[r2SCAN] CoIr2 (C2/m), (0 0 1) face, t_film = 12.0 Å: D(E) averaged from about 0.2 eV below to about 0.2 eV above E_F = 1.054 states/eV per atom, spin polarization ratio near the Fermi energy = -6.54 %, largest atomic spin magnetic moment = 2.109 μ_B
[PBEsol] Ag2SbTe2Se (Cmc21), (0 1 0) face, t_film = 10.8 Å: calculated band-gap energy = 0.00 eV
[mBEEF] Sn2InMg9 (P4/mmm), point defect H(i)^{0}, 24-atom host supercell, chemical potentials taken from the elemental phases (remark: doubtful: it includes the strain energy of another functional's geometry): defect formation energy = 0.22 eV
[PET-OMat-S (machine-learned potential)] RuMg3 (I4/mmm), (1 0 0) face, t_film = 10.2 Å (remark: doubtful: the cell's symmetry or starting geometry may have kept it from a lower structure): surface energy γ = 0.95 J m-2
[SevenNet-l3i5 (machine-learned potential)] Au3RhMn4Sb4 (P-43m): maximum zone-centre vibrational frequency of the computational cell = 201.1 cm^-1, MnRhSb–MnAuSb mixing energy (F-43m endmembers as reference) = -26.3 meV atom⁻¹
[TPSS] YAgSe2 (P-3m1): calculated band-gap energy = 1.17 eV
[r2SCAN] Al3AgAs2Se2 (P-4m2), point defect S(As), 1/8 substitution: lattice parameter along the a axis = 3.993 Å, cell parameter along the c axis = 11.87 Å, doped-site bond distance d_avg, averaged over the 4 nearest neighbours = 2.444 Å, volume change per atom = -0.574 %
[LDA] L10 FeNi (P4/mmm), (110) surface, 7.0 Å film: magnetic moment per atom = 1.67 μB/atom
[r2SCAN] ordered ScTe0.125Se0.875 (C2/m): D(E) averaged from about 0.4 eV below to about 0.4 eV above E_F = 0.552 states/eV per atom, ScTe–ScSe mixing energy (P63/mmc endmembers as reference) = 24.56 meV atom⁻¹
[PBEsol+SOC] NiYb2BaO5, (100)-oriented slab, ≈7-Å-thick layer (remark: 4f moments left out): magnetic moment per atom = 0.08 μB/atom
[MS-B86bl] Sn5GaMg4 (P4/mmm), (1 0 1) face, t_film = 9.9 Å (remark: doubtful: it includes the strain energy of another functional's geometry): surface energy γ = 0.59 J m-2
[r2SCAN] Hf5C4N (I4/m), (001) surface, 9.2 Å film: surface energy γ = 1.84 J m-2
[PBEsol] Y4PSe2S (P2/m), point defect As(P), 1/4 substitution: substitution energy = 0.43 eV
[r2SCAN] RhNb (P2/m): V/N = 15.7 A^3/atom [measured: RhNb (P4/mmm): volume = 15.38 Å³/atom (diffraction)]
[r2SCAN] Sn2RhLa (Cmcm), (0 0 1) face, t_film = 9.2 Å: mean NN distance = 2.781 Å, film thickness t from the outermost nuclear positions = 7.277 Å, minimum atomic pair distance r_min = 2.605 Å
[r2SCAN+SOC] InAuPdY (F-43m), point defect Au(Pd)^{0}, 32-atom host supercell, chemical potentials taken from the elemental phases (remark: doubtful: it includes the strain energy of another functional's geometry): defect formation energy = 0.15 eV
[SCAN+rVV10] YFrO2 (P63/mmc), point defect V(Fr)^{0}, 32-atom simulation cell: calculated largest eigenvalue gap in the neighborhood of the Fermi level = 3.231 eV, calculated energy gap between occupied and unoccupied states = 0.000 eV
[revTPSS] CdSb2O6 (P-31m), point defect Mo(Sb), 1/6 substitution: substitution energy = -0.24 eV
[HSEsol] Zn2HgS3 (R3m), (11-20) face, t_film = 3.9 Å: calculated lowest direct band-gap energy E_dir = 3.262 eV
[PBEsol] SnPb2SeTe2 (P1), point defect V(Se)^{0} (next to 3 Pb and 3 Sn), 24-atom host supercell, chemical potentials taken from the elemental phases: defect formation energy = 2.18 eV
[HSE06] Pt2Ni3B2 (C2/m): calculated band-gap energy = 0.00 eV
[HSE06] LaPdBi2 (C2/m), Mg substituting for Bi (4-fold site), 1 in 16 (remark: doubtful: it includes the strain energy of another functional's geometry): substitution energy = 0.33 eV
[r2SCAN] Ta5W4Cu (P4/mmm): lattice parameter along the a axis = 3.234 Å, cell parameter along the c axis = 15.74 Å, calculated density = 17.18 g/cm³, mean NN distance = 2.768 Å, minimum atomic pair distance r_min = 2.731 Å
[HSE06] Zn2Y3Si4 (C2/m): D(E) averaged from about 0.2 eV below to about 0.2 eV above E_F = 0.255 states/eV per atom
[HSE06] InRhLa (P31m), point defect V(In)^{0}, 27-atom simulation cell: D(E) averaged from about 0.4 eV below to about 0.4 eV above E_F = 0.591 states/eV per atom
[PBEsol] Ga2SeTe2 (Cc): bulk modulus B_0 = 27 GPa [measured: Ga2SeTe2 (defect zincblende, semi-periodic 2D vacancy structures, F-43m): bulk modulus = 40.5 GPa (powder, 300 K, high-pressure X-ray diffraction in diamond anvil cell)]
[MACE-MPA-0 (machine-learned potential)] Hg2MgSTeSe (Cm): V/N = 30.3 A^3/atom
[LDA] chalcopyrite AlCuSe2, point defect Sb(Al), 1/8 substitution: calculated largest eigenvalue gap in the neighborhood of the Fermi level = 0.642 eV, calculated energy gap between occupied and unoccupied states = 0.642 eV [measured: undoped AlCuSe2 (chalcopyrite, I-42d): band gap = 2.67 eV]
[optB86b-vdW] La3Pt3P2, (001) film, about 8 Å thick (on the ordered crystal's own axes), with Ag for the outermost Pt: calculated band-gap energy = 0.00 eV
[PBEsol] ordered W0.5Mo0.5Ge0.5Si1.5 (P4/mmm), point defect V(Si)^{0} (next to 1 Mo, 5 Si and 4 W), 48-atom simulation cell: D(E) averaged from about 0.4 eV below to about 0.4 eV above E_F = 0.264 states/eV per atom
[HSE06] Sr2BiSbO2S3 (Cm): V/N = 22.4 A^3/atom
[mBEEF] Mo4V (R-3m), (0001) face, t_film = 4.5 Å: work function φ = 3.68 eV